Simulation summary

1. L12 Ni<sub>3</sub>Pt (Pm-3m): r2SCAN volume 11.9 A^3/atom
2. CoAu2CuSn2 (Immm), +0.75% uniaxial strain along [100]: PBEsol (remark: not the ground state) volume 17.3 A^3/atom
3. AlAsGaIn<sub>2</sub>Sb<sub>3</sub> (P1): PBEsol volume 29.9 A^3/atom
4. 1T-HfSe<sub>2</sub>, -1.6% uniaxial strain along [1-100]: HSE06+D3 volume 25.3 A^3/atom
5. Ba2Pt2Zn (Immm): r2SCAN volume 26.0 A^3/atom
6. MnV<sub>3</sub>Zr<sub>2</sub> (R-3m): HISS volume 15.6 A^3/atom
7. MgSeTe<sub>4</sub>Zn<sub>4</sub> (Imm2), +2.4% uniaxial strain along [001]: MACE-MPA-0 (machine-learned potential) volume 29.6 A^3/atom
8. AlIn<sub>3</sub>N<sub>4</sub> (Pm-3m): PBEsol volume 11.7 A^3/atom
9. Cs2TaOBr4Cl (I4mm): MACE-MPA-0 (machine-learned potential) volume 36.1 A^3/atom
10. CdK<sub>2</sub>S<sub>4</sub>Sn (C2): r2SCAN volume 28.7 A^3/atom
11. NaH4WNS4 (I-4): optPBE-vdW volume 19.1 A^3/atom
12. Al<sub>3</sub>N<sub>7</sub>Y<sub>4</sub> (R3m): r2SCAN volume 11.9 A^3/atom
13. Br<sub>2</sub>Sr<sub>2</sub>Te (R-3m), +0.75% uniaxial strain along [0001]: rev-vdW-DF2 volume 37.4 A^3/atom
14. AlTa<sub>2</sub> (I4/mmm): r2SCAN+SOC volume 17.3 A^3/atom
15. AuInLaZn<sub>2</sub> (F222): PBEsol volume 20.8 A^3/atom
16. MgSrZn<sub>4</sub> (P6/mmm): r2SCAN+SOC volume 20.5 A^3/atom
17. As<sub>4</sub>NbTa (Cm), -1.5% uniaxial strain along [001]: r2SCAN volume 18.0 A^3/atom
18. AsGa<sub>4</sub>N<sub>2</sub>P (Pm): PET-OMAD-S (machine-learned potential) volume 16.0 A^3/atom
19. GaN, +1% biaxial strain in the (11-20) plane: PET-MAD-S 1.6 (machine-learned potential) volume 11.5 A^3/atom; vs experiment: unstrained GaN (P63mc): volume 11.52 Å³/atom (diffraction)
20. AuCuGeLa<sub>2</sub>SnZn<sub>4</sub> (Amm2): PET-OMAD-S (machine-learned potential) volume 19.7 A^3/atom
21. MoSi2-type AlAu<sub>2</sub> (I4/mmm), -1% biaxial strain in the (001) plane: SOGGA volume 15.8 A^3/atom
22. In<sub>3</sub>PdPt<sub>2</sub> (P-3m1): PBEsol volume 17.4 A^3/atom
23. Pb<sub>2</sub>STe (R-3m), at 2 GPa: r2SCAN+rVV10 volume 28.9 A^3/atom
24. Ag<sub>2</sub>AuRbS<sub>2</sub> (C2/m), +1.6% biaxial strain in the (010) plane: r2SCAN volume 29.0 A^3/atom
25. Br<sub>2</sub>FrK (R-3m): PET-MAD-S 1.6 (machine-learned potential) volume 43.8 A^3/atom
26. NiPPd (P-62m): PET-OMat-S (machine-learned potential) volume 13.1 A^3/atom
27. InBPAs (Pmm2): PET-MAD-S 1.6 (machine-learned potential) volume 18.9 A^3/atom
28. BaO<sub>3</sub>Zn<sub>2</sub> (Immm): rigid-ion Morse (force field) (remark: doubtful: it relaxed to a cell whose proportions differ from the given one's by over 8%) volume 12.9 A^3/atom
29. AlNbPd (I4mm): AM05 volume 15.2 A^3/atom
30. GaNiO<sub>3</sub> (P6<sub>3</sub>/mmc): CHGNet 0.3.0 (machine-learned potential) volume 10.5 A^3/atom
31. AuPdPtZr (Pmmm): r2SCAN+SOC volume 16.9 A^3/atom
32. CInNSi (P3m1): PET-OMAD-S (machine-learned potential) volume 12.6 A^3/atom